Cs2AgAuI4 (No. 8); DFT-HSE06; calculated smallest direct gap 3.33 eV; calculated band gap with SOC 3.07 eV
K3Na2Hg3 (No. 193); DFT-r2SCAN; Ep,mid/Ep,max of the three principal plasma energies 0.90
Ti2SeS2 (C2/m); DFT-r2SCAN; ΔEf -1.51 eV atom⁻¹
K2CuAs (No. 63); r²SCAN+rVV10; calculated Kane energy at the minimum direct band gap 0.26 eV
KAg2SbS4 (No. 121); r²SCAN+rVV10 (remark: without LO-TO splitting); top zone-centre optical mode 378 1/cm
Ca2Mg17 (R-3m); DFT-PBEsol; magnetization M 0.00 μ_B/atom
BaLaAu2Sb2 (No. 164); DFT-PBEsol; cell volume per atom 28.1 Å³/atom
Cs2BaO2 (No. 164); r²SCAN+rVV10; magnetization M 0.00 μ_B/atom
LiFeP (P4/nmm); r²SCAN+rVV10; magnetization M 0.00 μ_B/atom
ThTiBr4Cl4 (No. 82); DD-r²SCANH with spin-orbit coupling; calculated band gap 4.31 eV
silver metaphosphate (No. 19); r²SCAN+rVV10; ΔEf -1.71 eV atom⁻¹
Rb2Ge2Si2O7 (No. 162); r²SCAN+rVV10; magnetization M 0.00 μ_B/atom
LuRuH (P4/mmm); r²SCAN+rVV10; density 11.72 g cm⁻³; formation energy ΔEcp relative to the most competing phases 46 meV atom⁻¹; E_coh per atom 5.08 eV atom⁻¹; DOS at EF 0.36 per eV per atom
Sc2In4O9 (P-3c1); DFT-r2SCAN; electron effective mass 0.33 m0
anti-CdCl2-type cesium oxide; r²SCAN+rVV10; density 4.89 g cm⁻³; formation energy ΔEcp relative to the most competing phases -151 meV atom⁻¹; E_coh per atom 2.66 eV atom⁻¹ [expt.: density = 4.65 g/cm³, cohesive energy = 2.58 eV per atom (heats of formation)]
MgPd2Sn (No. 63); r²SCAN, from the optical spectrum; ωp,intra 5.38 eV
scandium phosphate (No. 63); DFT-HSE06; calculated band gap 6.15 eV [expt.: ScPO4 (I41/amd): optical gap = 7.5 eV (powder, exciton peak in VUV luminescence excitation spectrum)]
Ba2ZnN2 (No. 139); HSE06 with spin-orbit coupling where it matters; electron effective mass 0.64 m0
zinc selenite (No. 14), window: 700 1400; DFT-PBEsol; frequency of the most intense Raman mode in the 700–1400 cm⁻¹ range 798 1/cm; scattering efficiency S of the strongest band at Raman shifts from 700 to 1400 cm⁻¹ 689.8 10⁻⁹ per cm and steradian; Raman efficiency summed over all non-longitudinal modes between 700 and 1400 cm⁻¹ 761.8 10⁻⁹ per cm and steradian; fraction of the full spectrum's integrated Raman intensity due to the strongest line from 700 to 1400 cm⁻¹ 44 %; highest zone-centre vibrational wavenumber excluding the longitudinal-optical (LO) shift 807 1/cm
Ti2W (No. 164); isotropic Eliashberg theory in PBEsol; superconducting Tc within the isotropic approximation to Eliashberg theory 12.2 K
CsNbN2 (I-42d); DFT-r2SCAN; ΔEf -1.01 eV atom⁻¹
CaCu5-type SrPt5; DFT-r2SCAN; ΔEf -0.59 eV atom⁻¹
HgPtSeS (No. 4); r²SCAN+rVV10; static dielectric constant κ 14.3
potassium metaphosphate (No. 14), gap: HSE06, wavelength: 589, thickness: 500; DFT-r2SCAN; calculated Kane energy at the minimum direct band gap 0.00 eV